Crystal & Symmetry & Case & Theory & Result & experiment \\
\hline
TlF & Fm-3m & - & hybrid DFT (HSE06) & computed E_g^dir 2.98 eV & - \\
orthorhombic GePdS & No. 29 & - & r2SCAN+rVV10 & bulk elastic modulus 125 GPa & - \\
orthorhombic BaFe2O4 & No. 40 & - & hybrid DFT (HSE06) & electronic band gap at the HSE06 level 4.66 eV & - \\
orthorhombic Hg2Se4Sn & No. 31 & - & DFT (r2SCAN) & cell volume per atom 30 Å³/atom & Hg2Se4Sn (I-4): volume = 27.55 Å³/atom (diffraction) \\
cubic CrGe & No. 198 & - & DFT (r2SCAN) & bulk elastic modulus 75 GPa & - \\
Li3BSe3 & P63/m & - & DFT (PBE) & rigidity modulus 7 GPa; E-modulus 18 GPa & - \\
monoclinic F6HgPb2 & No. 14 & - & DFT (PBEsol) & cell volume per atom 16 Å³/atom & - \\
beta-NaS & P63/mmc & - & hybrid DFT (HSE06) & computed E_g^dir 2.37 eV; ρ 2.05 g/cc; E_hull (compound itself excluded from the hull) -15 meV per atom & density = 2.05 g/cm³ (β, Li2O2 type) \\
Li5CuSe3 & I-4m2 & - & r2SCANh & computed VBM–CBM gap 3.1 eV & - \\
rhombohedral F6NbTl & No. 148 & - & DFT (r2SCAN) & cell volume per atom 16 Å³/atom & - \\
hexagonal B4Ge2Hf3 & No. 187 & no spin & DFT (PBE) & enthalpy of formation -0.7 eV atom⁻¹ & - \\
monoclinic Mn2O4V & No. 8 & - & r2SCAN+U & maximum atomic magnetic moment μ_max 4.15 Bohr magnetons; μ_0M_s 0.89 T; ferromagnetic stabilization energy relative to the lowest competing magnetic order -17 meV per magnetic atom & - \\
rhombohedral BeO3Re & No. 167 & - & DFT (r2SCAN) & cell volume per atom 10 Å³/atom & - \\
monoclinic AsLiSe2 & No. 9 & - & rev-vdW-DF2 & cell volume per atom 22 Å³/atom & volume = 21.74 Å³/atom (100 K, diffraction) \\
orthorhombic AlO6Ti2Tl & No. 63 & - & r2SCAN+rVV10 & cell volume per atom 13 Å³/atom & - \\
AgSbO3 & C2/m & - & DFT (r2SCAN) & E_hull (compound itself excluded from the hull) 13 meV per atom & - \\
rhombohedral AsLi10Si2 & No. 166 & - & DFT (PBE) & enthalpy of formation -0.4 eV atom⁻¹ & - \\
monoclinic MnN3PZn & No. 4 & - & r2SCAN+rVV10 & maximum atomic magnetic moment μ_max 3.87 Bohr magnetons; μ_0M_s 0.00 T; ferromagnetic stabilization energy relative to the lowest competing magnetic order -117.7 meV per magnetic atom & - \\
Fe4Co3Al & R-3m & - & DFT (r2SCAN) & maximum atomic magnetic moment μ_max 2.96 Bohr magnetons; μ_0M_s 1.94 T; absolute spin polarisation at the Fermi level 2 %; ferromagnetic stabilization energy relative to the lowest competing magnetic order 191 meV per magnetic atom & - \\
orthorhombic Cl3CsCu2 & No. 63 & - & r2SCAN+rVV10 & ρ 4.14 g/cc; E_hull (compound itself excluded from the hull) 31 meV per atom; crystal binding energy relative to isolated atoms 3.37 eV atom⁻¹ & - \\
cubic BeF2 & No. 217 & - & DFT (PBE) & enthalpy of formation -3.3 eV atom⁻¹ & BeF2 (phase not stated): formation enthalpy = -1051.9 kJ/mol (298 K) \\
hexagonal F2NpO & No. 194 & - & r2SCAN+rVV10 & ρ 10.17 g/cc; crystal binding energy relative to isolated atoms 6.24 eV atom⁻¹ & - \\
tetragonal Br4Cs2I2Sn & No. 139 & - & HSEsol & computed VBM–CBM gap 1.7 eV & Br4Cs2I2Sn (alloy, Fm-3m): optical gap = 1.63 eV (film, UV-vis-NIR absorption edge) \\
tetragonal CaCl5Cs2Rb & No. 123 & - & r2SCAN+rVV10 & enthalpy of formation -2.5 eV atom⁻¹ & - \\